{"compound": "NiFe2Co", "space_group": "P-6m2", "method": "RPBE", "electronic DOS in a window of about ±0.4 eV centered on the Fermi energy [states/eV per atom]": 1.180, "near-E_F spin polarization [%]": -61.70, "maximum local spin moment [Bohr magnetons]": 2.554}
{"compound": "MnFeCo", "space_group": "I4mm", "method": "rVV10", "remark": "doubtful: the cells may be in different spin or electronic states, so their differences needn't come from the stated change", "electronic DOS in a window of about ±0.4 eV centered on the Fermi energy [states/eV per atom]": 1.513, "near-E_F spin polarization [%]": -17.65, "maximum local spin moment [Bohr magnetons]": 1.633}
{"compound": "fcc cobalt", "method": "PBE", "electronic DOS in a window of about ±0.4 eV centered on the Fermi energy [states/eV per atom]": 1.127, "near-E_F spin polarization [%]": -68.82, "maximum local spin moment [Bohr magnetons]": 1.744, "observed": "Co (cubic close-packed (fcc), nanocrystalline, Fm-3m): ordered moment = 1.8 μB (film, 21.6 nm, for Co, 300 K, SQUID magnetometry)"}
{"compound": "TaNbC", "space_group": "P3m1", "method": "PBEsol", "electronic DOS in a window of about ±0.4 eV centered on the Fermi energy [states/eV per atom]": 0.388}
{"compound": "TiMoN2", "space_group": "P-6m2", "method": "PW91", "electronic DOS in a window of about ±0.4 eV centered on the Fermi energy [states/eV per atom]": 0.341}
{"compound": "titanium aluminide", "space_group": "P-6m2", "system": "1 + 1 superlattice", "method": "PBE", "remark": "doubtful: the average over energy may be far from the value at the Fermi level itself, and can even change the other way", "electronic DOS in a window of about ±0.4 eV centered on the Fermi energy [states/eV per atom]": 1.094}
{"compound": "AlGaCO", "space_group": "P3m1", "system": "3 + 3 superlattice", "method": "r2SCAN", "electronic DOS in a window of about ±0.4 eV centered on the Fermi energy [states/eV per atom]": 0.058}
{"compound": "ordered Hf1.5Zr1.5CN", "space_group": "R32", "system": "1 + 1 superlattice", "method": "LAK", "electronic DOS in a window of about ±0.4 eV centered on the Fermi energy [states/eV per atom]": 0.535}
{"compound": "ordered SnS0.5Se0.5Te", "space_group": "P3m1", "method": "r2SCAN", "electronic DOS in a window of about ±0.4 eV centered on the Fermi energy [states/eV per atom]": 0.340}
{"compound": "ordered NiGe0.5Si0.5", "space_group": "Pmc2_1", "method": "PBE", "electronic DOS in a window of about ±0.4 eV centered on the Fermi energy [states/eV per atom]": 0.301}
{"compound": "TaNbTiCN2", "space_group": "Pm", "system": "1 + 1 superlattice", "method": "optB88-vdW", "electronic DOS in a window of about ±0.4 eV centered on the Fermi energy [states/eV per atom]": 0.432}
{"compound": "ordered Zr0.5Ti0.5Si", "space_group": "Pmn2_1", "method": "AM05", "electronic DOS in a window of about ±0.4 eV centered on the Fermi energy [states/eV per atom]": 0.381}
{"compound": "TiWCo4Al2", "space_group": "P4/mmm", "system": "1 + 1 superlattice", "method": "PBE", "electronic DOS in a window of about ±0.4 eV centered on the Fermi energy [states/eV per atom]": 0.683, "near-E_F spin polarization [%]": 37.56, "maximum local spin moment [Bohr magnetons]": 0.942}
{"compound": "AgCuNiSn", "space_group": "Pm", "system": "2 + 2 superlattice", "method": "PBEsol", "electronic DOS in a window of about ±0.4 eV centered on the Fermi energy [states/eV per atom]": 0.443}
{"compound": "Au", "space_group": "I4/mmm", "method": "PBEsol", "electronic DOS in a window of about ±0.4 eV centered on the Fermi energy [states/eV per atom]": 0.282}
{"compound": "Co6AgIr", "space_group": "P-6m2", "system": "1 + 1 superlattice", "method": "r2SCAN", "electronic DOS in a window of about ±0.4 eV centered on the Fermi energy [states/eV per atom]": 0.780, "near-E_F spin polarization [%]": -58.67, "maximum local spin moment [Bohr magnetons]": 1.965}
{"compound": "TaWCN", "space_group": "Pmm2", "method": "AM05", "electronic DOS in a window of about ±0.4 eV centered on the Fermi energy [states/eV per atom]": 0.121}
{"compound": "Si6GeCSn4", "space_group": "Pmn2_1", "system": "2 + 2 superlattice", "method": "PBEsol", "electronic DOS in a window of about ±0.4 eV centered on the Fermi energy [states/eV per atom]": 0.206}
{"compound": "ordered Ta0.5Nb1.5CN", "space_group": "Pmm2", "system": "1 + 1 superlattice", "method": "revPBE", "electronic DOS in a window of about ±0.4 eV centered on the Fermi energy [states/eV per atom]": 0.422}
{"compound": "ordered HfSTe0.5Se0.5", "space_group": "P3m1", "system": "1 + 1 superlattice", "method": "LDA", "remark": "doubtful", "electronic DOS in a window of about ±0.4 eV centered on the Fermi energy [states/eV per atom]": 0.187}
{"compound": "Hf2Zr2CN3", "space_group": "Cm", "system": "4 + 4 superlattice", "method": "r2SCAN", "electronic DOS in a window of about ±0.4 eV centered on the Fermi energy [states/eV per atom]": 0.266}
{"compound": "A15 Mo3Si", "space_group": "Pm-3n", "method": "PBEsol", "electronic DOS in a window of about ±0.4 eV centered on the Fermi energy [states/eV per atom]": 0.441}
{"compound": "MoVS2Se2", "space_group": "P3m1", "method": "r2SCAN", "electronic DOS in a window of about ±0.4 eV centered on the Fermi energy [states/eV per atom]": 0.164, "near-E_F spin polarization [%]": -25.96, "maximum local spin moment [Bohr magnetons]": 1.047}
{"compound": "ordered Hf0.5Ti0.5NbCN", "space_group": "P3m1", "system": "2 + 2 superlattice", "method": "r2SCAN", "electronic DOS in a window of about ±0.4 eV centered on the Fermi energy [states/eV per atom]": 0.229}
{"compound": "ZrSnSe2S2", "space_group": "Cm", "system": "1 + 1 superlattice", "method": "LDA (VWN)", "electronic DOS in a window of about ±0.4 eV centered on the Fermi energy [states/eV per atom]": 0.203}
{"compound": "1T-TiSeS", "space_group": "P3m1", "system": "1 + 1 superlattice", "method": "SCAN", "remark": "doubtful", "electronic DOS in a window of about ±0.4 eV centered on the Fermi energy [states/eV per atom]": 0.180}
{"compound": "Ta4Nb2C3N3", "space_group": "P-62m", "system": "1 + 1 superlattice", "method": "PBE", "electronic DOS in a window of about ±0.4 eV centered on the Fermi energy [states/eV per atom]": 0.492}
{"compound": "TiMoSiGe", "space_group": "P3m1", "system": "1 + 1 superlattice", "method": "LDA", "electronic DOS in a window of about ±0.4 eV centered on the Fermi energy [states/eV per atom]": 0.657}
{"compound": "Zn2C2Co3Ni3", "space_group": "R-3m", "system": "2 + 2 superlattice", "method": "PBE", "electronic DOS in a window of about ±0.4 eV centered on the Fermi energy [states/eV per atom]": 0.790, "near-E_F spin polarization [%]": -1.71, "maximum local spin moment [Bohr magnetons]": 0.099}
{"compound": "W4GeSi7", "space_group": "Imm2", "method": "r2SCAN", "electronic DOS in a window of about ±0.4 eV centered on the Fermi energy [states/eV per atom]": 0.107}
{"compound": "ordered Zn0.5Cd0.5TiCSe", "space_group": "Pmm2", "system": "1 + 1 superlattice", "method": "PBE+SOC", "electronic DOS in a window of about ±0.4 eV centered on the Fermi energy [states/eV per atom]": 0.163}
{"compound": "PdAuBi8", "space_group": "C222", "method": "SCAN", "electronic DOS in a window of about ±0.4 eV centered on the Fermi energy [states/eV per atom]": 0.525}